Calculated properties

ZrVN2 (P4/mmm) | SevenNet-0 (machine-learned potential) | lowest optical phonon at the zone centre (negative if imaginary) -139.6 cm⁻¹
tetragonal Ag2BaGeS4 (I-42m), +3% biaxial strain parallel to (001) | GGA-PBEsol | volume 23 Å³ per atom; vs lab value: unstrained Ag2BaGeS4 (I-42m): volume = 23.36 Å³/atom (diffraction)
cubic ordered AlAs0.5P0.5 (F-43m) | HSE06@PBE | calculated band gap 2.1 eV
rutile tin dioxide (P42/mnm) | PBE+D3(BJ) | volume 12 Å³ per atom; vs lab value: volume = 11.92 Å³/atom (diffraction)
orthorhombic AuLa4LiO8 (Cmmm) | PET-OMat-S (machine-learned potential) | volume 15 Å³ per atom; vs lab value: volume = 14.80 Å³/atom (diffraction)
MnFeSSe, sheet, -2.4% uniaxial strain in its plane, at right angles to a shortest lattice vector | DFT-LDA (remark: doubtful) | density of states within about 0.2 eV of the Fermi level 0.725 states/eV per atom | spin polarisation near the Fermi level -36.59 % | largest spin moment on one atom 1.761 μB
tetragonal Cs2I3Rb (I4/mmm) | MACE-MPA-0+D3(BJ) (machine-learned potential) | volume 53 Å³ per atom
hexagonal ordered Na0.5Li0.5S (P63/mmc) | GGA-PBEsol (remark: without LO-TO splitting) | highest zone-center phonon 414 cm⁻¹
rhombohedral yttrium orthoaluminate (R32) | MACE-MPA-0+D3(BJ) (machine-learned potential) | lowest optical phonon at the zone centre (negative if imaginary) 129.4 cm⁻¹
anti-CdCl2-type caesium oxide, +2.4% biaxial strain parallel to (0001) | r2SCAN+D3(BJ) | static dielectric constant 11
orthorhombic AlF5Mn (Cmcm), ferromagnetic (001) planes stacked antiferromagnetically | GGA-PBEsol | calculated band gap 2.5 eV
orthorhombic ordered Hg0.25Zn0.75S0.5Se0.5 (Pmm2) | GGA-PBEsol | formation energy -0.6 eV per atom